First-principles data

Copper-site rhenium (Re_{Cu}) (site 2 of 2) in tetragonal Cu3SbSe4 [I-42m] (1 in 12) was studied in PBEsol, where its density of states within about 0.4 eV of the Fermi level equals 0.416 states/eV per atom.
Within LDA, a neutral boron interstitial (B_{i}) in rhombohedral Zr2InC [R-3m] (52-atom cell) is found to have a density of states within about 0.4 eV of the Fermi level of 0.354 states/eV per atom.
orthorhombic In2FeRuGa2 [Amm2] was studied in OFR2, where its density of states within about 0.4 eV of the Fermi level equals 0.652 states/eV per atom, its spin polarisation near the Fermi level equals -5.57 % and its largest spin moment on one atom equals 1.670 μB.
A neutral Hf vacancy (site 1 of 3) in Hf5In3 [Cmmm] (32-atom cell) was studied in PBEsol, where its density of states within about 0.4 eV of the Fermi level equals 0.798 states/eV per atom.
La2NiO4 [Cmce] was studied in PBEsol (remark: doubtful: the moment doesn't fit the electron count, so bands are partly filled on this k-mesh), where its density of states within about 0.4 eV of the Fermi level equals 0.271 states/eV per atom, its spin polarisation near the Fermi level equals -44.08 % and its largest spin moment on one atom equals 0.495 μB. In the lab, it shows an ordered moment of 1.7 μB (for Ni, roughly, by neutron diffraction).
Within r²SCAN+rVV10, a neutral As vacancy (next to 3 Rh and 6 Zr) in ZrRhAs [P31m] (27-atom cell) (remark: doubtful: the average over energy may be far from the value at the Fermi level itself, and can even change the other way) is found to have a density of states within about 0.4 eV of the Fermi level of 0.606 states/eV per atom.
A neutral Ni vacancy in ScPtPdNi [Pmmm] (32-atom cell) was studied in N12, where its density of states within about 0.4 eV of the Fermi level equals 0.885 states/eV per atom, its spin polarisation near the Fermi level equals -1.48 %, its net spin moment of the cell equals 0.184 μB and its largest spin moment on one atom equals 0.027 μB.
Within r2SCAN, a neutral nitrogen vacancy defect (Vac_{N}) (next to 2 Mo and 3 Zr) in hexagonal ZrMoN2 [P-6m2] (32-atom cell) is found to have a density of states within about 0.4 eV of the Fermi level of 0.410 states/eV per atom.
tetragonal Mg4In2N [I41/amd] was studied in r2SCAN, where its density of states within about 0.4 eV of the Fermi level equals 0.149 states/eV per atom.
A neutral indium antisite on the platinum site (In_{Pt}) in tetragonal Sc4PtIn3 [P4/mmm] (32-atom cell) was studied in HSE06, where its density of states within about 0.4 eV of the Fermi level equals 0.584 states/eV per atom.
Within r2SCAN, a neutral N interstitial in Ba3ScTi2O9 [P-3m1] (30-atom cell) is found to have a density of states within about 0.4 eV of the Fermi level of 0.001 states/eV per atom, a net spin moment of the cell of 1 μB and a largest spin moment on one atom of 0.374 μB.
A neutral titanium vacancy defect (Vac_{Ti}) (next to 12 Fe, 3 Pt and 1 Ti) in trigonal Ti3Fe8Pt [P3m1] (36-atom cell) was studied in PBEsol (remark: doubtful), where its density of states within about 0.4 eV of the Fermi level equals 1.206 states/eV per atom, its spin polarisation near the Fermi level equals -11.10 %, its net spin moment of the cell equals 28.84 μB and its largest spin moment on one atom equals 1.670 μB.
Within WC, copper-site palladium (Pd_{Cu}) (site 3 of 3) in tetragonal Sr2Cu4Ga3Sn [P-4m2] (25% Pd) is found to have a density of states within about 0.4 eV of the Fermi level of 0.474 states/eV per atom.
A neutral oxygen vacancy defect (Vac_{O}) in tetragonal CaY2AlO [P4/mmm] (30-atom cell) was studied in r2SCAN, where its density of states within about 0.4 eV of the Fermi level equals 0.516 states/eV per atom.
orthorhombic Nb2WGe6 [C222] was studied in r2SCAN, where its density of states within about 0.4 eV of the Fermi level equals 0.321 states/eV per atom, its shear modulus (Hill average) equals 121.8 GPa, its Young's modulus (Hill average) equals 293.2 GPa, its Poisson's ratio (Hill average) equals 0.204, its longitudinal speed of sound in a polycrystal equals 5.897 km/s and its transverse speed of sound in a polycrystal equals 3.597 km/s.
ZrMoAl6 [P4/mmm] was studied in PBEsol+U, where its density of states within about 0.4 eV of the Fermi level equals 0.252 states/eV per atom.
Within rev-vdW-DF2, monoclinic Y4AsP2Se [P2/m] is found to have a density of states within about 0.4 eV of the Fermi level of 0.230 states/eV per atom.
Gold-site platinum (Pt_{Au}) in tetragonal Pd5Au2Cu [I4/mmm] (12.5% Pt) was studied in HSE06, where its density of states within about 0.4 eV of the Fermi level equals 0.669 states/eV per atom.
Within HSE12s, palladium-site indium (In_{Pd}) (site 2 of 4) in tetragonal HfPd9Zn2 [P4/mmm] (1 in 36) is found to have a density of states within about 0.4 eV of the Fermi level of 0.467 states/eV per atom.
Within HSE06, vanadium-site molybdenum (Mo_{V}) in tetragonal BaV2P2 [I4/mmm] (1 in 10) is found to have a density of states within about 0.4 eV of the Fermi level of 0.434 states/eV per atom.
Boron-site sulfur (S_{B}) in hexagonal ZrFe3B2 [P6/mmm] (1 in 12) was studied in r2SCAN, where its density of states within about 0.4 eV of the Fermi level equals 0.623 states/eV per atom, its spin polarisation near the Fermi level equals -42.38 %, its net spin moment of the cell equals 18.77 μB and its largest spin moment on one atom equals 1.350 μB.
A neutral nitrogen vacancy defect (Vac_{N}) in trigonal La3N2S [P-3m1] (24-atom cell) was studied in r²SCAN+SOC, where its density of states within about 0.4 eV of the Fermi level equals 0.394 states/eV per atom.
Within r2SCAN, zirconium-site tantalum (Ta_{Zr}) in orthorhombic Zr2Ni2GeSb [Fdd2] (1 in 8) is found to have a density of states within about 0.4 eV of the Fermi level of 0.446 states/eV per atom.
Silver-site indium (In_{Ag}) in cubic AgCu2 [Fd-3m] (1 in 8) was studied in HSE06, where its density of states within about 0.4 eV of the Fermi level equals 0.260 states/eV per atom.
Selenium-site chlorine (Cl_{Se}) (site 4 of 4) in trigonal Ta2CrSe4Te2 [P3m1] (6.25% Cl) was studied in r²SCAN+rVV10, where its density of states within about 0.4 eV of the Fermi level equals 0.463 states/eV per atom, its spin polarisation near the Fermi level equals 3.60 % and its largest spin moment on one atom equals 2.987 μB.
Yttrium-site zirconium (Zr_{Y}) (next to 1 Sn, 6 Y and 7 Zn) in rhombohedral Y4Zn3Sn [R-3m] (1 in 16) was studied in r2SCAN, where its density of states within about 0.4 eV of the Fermi level equals 0.586 states/eV per atom.
Gallium-site indium (In_{Ga}) in orthorhombic BaAu2GaGe [Cmme] (1 in 6) was studied in WC, where its density of states within about 0.4 eV of the Fermi level equals 0.490 states/eV per atom.
Titanium-site hafnium (Hf_{Ti}) (site 2 of 2) in orthorhombic TiTaRu2 [Cmmm] (1 in 6) was studied in r2SCAN, where its density of states within about 0.4 eV of the Fermi level equals 0.974 states/eV per atom.
monoclinic ordered Ta1.75Nb0.25C [Pm] was studied in AM05, where its density of states within about 0.4 eV of the Fermi level equals 0.280 states/eV per atom.
Pt5ZnAs [P4/mmm] was studied in r2SCAN, where its density of states within about 0.4 eV of the Fermi level equals 0.435 states/eV per atom.
Within r2SCAN, cobalt-site nickel (Ni_{Co}) in cubic Mn2CoIn [F-43m] (1 in 8) (remark: doubtful) is found to have a density of states within about 0.4 eV of the Fermi level of 0.464 states/eV per atom, a spin polarisation near the Fermi level of 14.00 %, a net spin moment of the cell of 11.73 μB and a largest spin moment on one atom of 3.930 μB.
HfNi4Au [F-43m] was studied in r2SCAN, where its density of states within about 0.4 eV of the Fermi level equals 0.675 states/eV per atom.